Computed values

orthorhombic chromium(V) fluoride [Pbcm], Mn-for-Cr substitution, 1 out of 4; r2SCAN+rVV10; lattice constant a: 7.460 Å; lattice constant b: 7.464 Å; lattice constant c: 5.477 Å; mean distance from the doped site to its 4 nearest neighbours: 1.709 Å; change in volume per atom: -1.122 %
orthorhombic Mo2IrRh5 [Amm2], neutral antisite Rh on the Ir sublattice, 32-atom simulation cell, with respect to the elemental phases; SOGGA (remark: doubtful: it includes the strain energy of another functional's geometry); formation energy: 0.2 eV
monoclinic zirconium monosilicide [C2/c]; DFT-PBEsol; volume: 17 Å³/atom; vs experiment: ZrSi (Cmcm): volume 17.49 Å³/atom (diffraction)
InAl2NP2 [Imm2]; DFT-PBEsol; calculated widest gap near the Fermi level: 0.836 eV; calculated gap between filled and empty levels: 0.836 eV
monoclinic Li5SbO5 [C2/m]; DFT-HSE06; volume: 10 Å³/atom; vs experiment: volume 9.64 Å³/atom (diffraction)
trigonal Fe3Co4Pd3 [P3m1]; DFT-PBEsol; formation energy: 0.1 eV/atom
VMn2Co [Fm-3m], (110) surface, 4.0 Å film; DFT-r2SCAN (remark: doubtful); spin polarisation near the Fermi level: -32.87 %; largest spin moment on one atom: 3.579 μB
monoclinic InHBr [C2/m]; DFT-r2SCAN; volume: 33 Å³/atom
1T-VS2 [P-3m1], C substituting for S, 1 in 18; DFT-r2SCAN (remark: doubtful: it includes the strain energy of another functional's geometry); substitution energy: 3.2 eV
cubic Laves phase TiCo2, Cd-for-Ti substitution, 1 out of 8; LAK; density of states within about 0.4 eV of the Fermi level: 1.308 states/eV per atom
tetragonal Y3AgZn2 [P4/mmm], (1 1 0)-oriented surface, 7.5 Å thin film; DFT-PBEsol; surface energy: 1.2 J/m2
monoclinic La3GeN [C2/m], neutral La vacancy defect (14-fold site), 30-atom simulation cell, with respect to the elemental phases; DFT-r2SCAN; formation energy: 1.1 eV
triclinic Cd6S4SeTe [P1], Ga-for-Cd substitution (next to 3 S and 1 Se), 1 out of 24; PET-OMAD-S (machine-learned potential); substitution energy: 0.3 eV
perovskite SrHfS3 [Pnma], K substituting for Sr, 1 in 8; DFT-HSE06 (remark: doubtful: it includes the strain energy of another functional's geometry); substitution energy: 4.2 eV
trigonal Sr3TiFe2O9 [P-3m1]; r2SCAN+rVV10; density of states within about 0.4 eV of the Fermi level: 0.088 states/eV per atom; spin polarisation near the Fermi level: 58.17 %; largest spin moment on one atom: 3.331 μB
cubic LiNi2Si [Fm-3m]; HISS; density of states within about 0.2 eV of the Fermi level: 0.376 states/eV per atom; mean Fermi velocity: 7.924 10⁵ m/s
CaLa5S8 [I-4], Zr substituting for La (site 1 of 2), 1 in 10; DFT-PBEsol; density of states within about 0.4 eV of the Fermi level: 0.319 states/eV per atom
Ba2ScPbO6 [Fm-3m], neutral Sc-on-Ba antisite, 30-atom cell; DFT-HSE06; density of states within about 0.4 eV of the Fermi level: 0.546 states/eV per atom
rhombohedral Zr2Ni3Sn2 [R3m], neutral antisite Sn on the Zr sublattice (13-fold site), 28-atom simulation cell, with respect to the elemental phases; PET-OMAD-S (machine-learned potential); formation energy: 2.3 eV
orthorhombic NbW3C4 [Fmm2]; DFT-HSE06 (remark: doubtful: it includes the strain energy of another functional's geometry); formation energy: -0.2 eV/atom
trigonal La2Pd6B [P-3m1], (0001)-oriented surface, 21.2 Å thin film; GAM (remark: doubtful: it includes the strain energy of another functional's geometry); surface energy: 0.8 J/m2
TaVCu [Cmmm]; PET-OMAD-S (machine-learned potential); formation energy: 0.1 eV/atom
orthorhombic Ti3IrO [Cmcm], (1 1 0)-oriented surface, 5.7 Å thin film; DFT-PBEsol (remark: doubtful: the cells may differ in a second way, such as a distortion that only some of them made, so their differences needn't come from the stated change); surface energy: 2.1 J/m2
hexagonal titanium(II) oxide [P-62m], Li-for-Ti substitution (3-fold site), 1 out of 18; DFT-HSE06; substitution energy: 1.9 eV
monoclinic LiH2N [C2/c]; rVV10; mean electron effective mass: 0.52 m_e
beta-wolfram, La at a substitutional site (14-fold site), 1 out of 32; DFT-PBEsol (remark: doubtful); substitution energy: 4.5 eV
tetragonal RuIrO4 [I41md]; DFT (LDA); formation energy: -1.3 eV/atom
zincblende beryllium polonide [F-43m], (1 1 0)-oriented surface, 6.2 Å thin film; LAK (remark: doubtful: it includes the strain energy of another functional's geometry); surface energy: 0.4 J/m2
CaYPd6 [P-6m2], neutral Pd vacancy (site 2 of 2), 24-atom cell, from the pure elements; DFT-r2SCAN; formation energy: 1.1 eV
ScAlO3 perovskite [Pnma], Ag substituting for Al, 1 in 8; DFT-r2SCAN; net spin moment of the cell: 2 μB; largest spin moment on one atom: 0.824 μB
orthorhombic Mn3Al2B2 [Cmmm], (1 0 0)-oriented surface, 7.1 Å thin film; PET-OMat-S (machine-learned potential); surface energy: 2.6 J/m2
tetragonal SrPt2GaAl [I-4m2], (1 0 0)-oriented surface, 8.4 Å thin film; DFT-HSE06; density of states within about 0.2 eV of the Fermi level: 0.361 states/eV per atom